Computed values

r2SCAN+rVV10 gives cubic calcium chloride (CaCl$_{2}$) in Pa-3 an average volume per atom of 25.4 Å^3/atom. Experiment gives CaCl2 (Pnnm) a volume of 28.09 Å³/atom (diffraction). r2SCAN meta-GGA gives cubic CuNi$_{2}$S$_{4}$ in Fd-3m a density ρ of 4.72 g/cm³, an E$_{hull}$ (compound itself excluded from the hull) of -12 meV atom⁻¹, a cohesive energy (E$_{coh}$) of 4.01 eV atom⁻¹ and a D(E$_{F}$) of 0.41 per eV per atom. In experiments on it, the density is 4.76 g/cm³ (fletcherite). r2SCAN meta-GGA gives ZrTi4N6 in Cmcm an enthalpy of formation of -1.83 eV atom⁻¹. r2SCAN meta-GGA predicts that Hf2Nb4Ge6Sb5Te in P4mm has an enthalpy of formation of -0.44 eV atom⁻¹. r2SCAN+U gives Rb2V3O8 in P4bm a bulk elastic modulus of 42 GPa. r2SCAN meta-GGA gives a (101)-oriented surface of Co2Si-type dinickel germanide (no spin) an E$_{vac}$ − E$_{F}$ of 4.84 eV. r2SCAN+rVV10 gives spinel HgAl$_{2}$S$_{4}$ an enthalpy of formation of -0.99 eV atom⁻¹. HSE06 hybrid DFT predicts that Y2TeO6 in P321 has a theoretical E$_{g}$^dir of 5.32 eV and a theoretical band gap including spin-orbit coupling of 5.20 eV. r2SCAN meta-GGA gives orthorhombic Co$_{2}$SiB$_{2}$ in Immm a bulk elastic modulus of 230 GPa. r2SCAN+rVV10 predicts that TlAgTe2 in P4/nmm has a theoretical E$_{gap}$ of 0.00 eV. Experimentally, TlAgTe2 (phase not stated) has a band gap of 0.6 eV. r2SCAN+rVV10 gives monoclinic Ge$_{2}$NbOF$_{7}$ in Pc a bulk elastic modulus of 24 GPa. HSE06 hybrid DFT predicts that LiPbF3 in Pnma has an average volume per atom of 12.6 Å^3/atom. r2SCAN+D4 predicts that trigonal germanium dibromide (GeBr$_{2}$) in P-3m1 has an enthalpy of formation of -0.55 eV atom⁻¹. r2SCAN meta-GGA predicts that tetragonal CrTi$_{2}$N$_{3}$ in I4/mmm has a magnetic moment of 0.00 μB/atom. r2SCAN+rVV10 gives trigonal CsHf$_{9}$In$_{2}$Bi$_{3}$ in P-3m1 an average volume per atom of 25.8 Å^3/atom. r2SCAN meta-GGA predicts that orthorhombic Ti$_{4}$Si$_{6}$SeS in Amm2 has a shear modulus of 100 GPa and an elastic modulus of 238 GPa. r2SCAN+U gives triclinic Li$_{15}$CuNi$_{4}$(PO$_{4}$)$_{8}$ in P1 an average volume per atom of 10.8 Å^3/atom. r2SCAN+rVV10 gives the (112) surface of Bi2O2Te in I4/mmm a surface energy γ of 0.60 J m⁻². r2SCAN meta-GGA gives the (001) surface of TiGe3O8 in C2/m a surface energy γ of 1.10 J m⁻². r2SCAN meta-GGA predicts that a (21-31)-oriented surface of hexagonal TaMnGe in P-62m has a surface energy γ of 2.13 J m⁻². the study of a defect (r2SCAN, against HSE06's band edges, with one trapped carrier's self-interaction removed) predicts that Li$_{\mathrm{Zn}}$ in monoclinic PbMg$_{4}$Zn$_{14}$Sn$_{3}$Te$_{2}$O$_{32}$ in C2 has an impurity formation energy for a Fermi level at the center of the band gap of 0.62 eV. r2SCAN+rVV10 predicts that monoclinic yttrium(III) selenide (Y$_{2}$Se$_{3}$) in C2/c has a density ρ of 4.83 g/cm³, an E$_{hull}$ (compound itself excluded from the hull) of 24 meV atom⁻¹ and a cohesive energy (E$_{coh}$) of 5.52 eV atom⁻¹. As measured, Y2Se3 (Fddd) has a density of 5.13 g/cm³. r2SCAN meta-GGA predicts that He$_{\mathrm{i}}$ in orthorhombic LaW$_{4}$Mo$_{2}$N$_{9}$ in Amm2 has an E$_{bind}$ (single He interstitial) of -0.36 eV, a volume occupied by a single inserted He atom of 1.3 Å^3 and a change in total magnetization of the cell upon insertion of one He atom of 0.00 μB. r2SCAN meta-GGA predicts that tetragonal Mn$_{2}$Rh$_{2}$Sb in P-4m2 has a shear modulus of 38 GPa and an elastic modulus of 104 GPa. HSE06 hybrid DFT gives orthorhombic CsLaTa$_{2}$O$_{7}$ in Pmc2$_{1}$ an average volume per atom of 15.8 Å^3/atom. r2SCAN meta-GGA predicts that a (021)-oriented surface of orthorhombic Hf$_{3}$Co$_{2}$CuInSb$_{2}$ in Imm2 (no spin) (remark: may be polar) has a surface energy γ of 1.92 J m⁻². r2SCAN meta-GGA predicts that chair graphane (CH) has a theoretical E$_{g}$^dir of 3.62 eV. r2SCAN meta-GGA predicts that tetragonal NaFe$_{4}$As$_{2}$ in P4$_{2}$/mnm has a density ρ of 6.09 g/cm³, an E$_{hull}$ (compound itself excluded from the hull) of 101 meV atom⁻¹, a cohesive energy (E$_{coh}$) of 3.76 eV atom⁻¹ and a D(E$_{F}$) of 0.10 per eV per atom. r2SCAN meta-GGA gives rhombohedral K$_{3}$LaIr$_{6}$O$_{19}$ in R3 an average volume per atom of 14.2 Å^3/atom. r2SCAN+U predicts that monoclinic iron(II) oxide (FeO) in C2/c has a shear modulus of 62 GPa and an elastic modulus of 165 GPa. Experiment gives FeO (cubic, Fm-3m) a shear modulus of 46.8 GPa (single crystal, isotropic average, zero-pressure intercept of linear fit below 4.7 GPa, GHz ultrasonic interferometry). r2SCAN+rVV10 gives orthorhombic Sr$_{4}$Pt in Cmce an enthalpy of formation of -0.43 eV atom⁻¹. the study of doping limits (r2SCAN, against HSE06's band edges) predicts that InGaN2 in Pna21 has a Fermi-level limit for hole doping, measured upward from the top of the valence band of 0.13 eV and a CBM energy minus n-type Fermi-level pinning energy of -1.89 eV.